DFT-PBE gives cesium lithium lead iodide (Cs2LiPb3I9) (space group P-3m1) a formation energy of -0.98 eV per atom.
DFT-PBEsol gives C40 vanadium disilicide (space group P6222) ((0001) in-plane biaxial strain of +2%) a volume of 12.9 Å³ per atom. When unstrained VSi2 (P6422) is measured, the volume is 12.82 Å³/atom (diffraction).
TASK predicts that ZnCdSSe (space group P3m1) ((0001) in-plane biaxial strain of +0.75%) has a mean electron effective mass of 0.20 electron masses.
PET-OMAD-S (machine-learned potential) predicts that cubic perovskite magnesium titanium trioxide (under 8 GPa) has a lowest optical phonon at the zone centre (negative if imaginary) of -244.2 cm⁻¹.
PET-OMat-S (machine-learned potential) predicts that intermetallic LiAg6Cd (space group P4/mmm) has a volume of 17.9 Å³ per atom.
SCAN predicts that zirconium(III) nitride (space group P63/mmc) ((11-20) in-plane biaxial strain of -0.5%) has a volume of 11.9 Å³ per atom. In the lab, unstrained ZrN (Fm-3m) shows a volume of 11.99 Å³/atom (diffraction).
DFT-PBEsol predicts that CuAsF4 (space group Cmmm) (under 12 GPa) has a volume of 11.8 Å³ per atom.
PBE+D3(BJ) gives In4Se3S (space group P3m1) a volume of 28.3 Å³ per atom.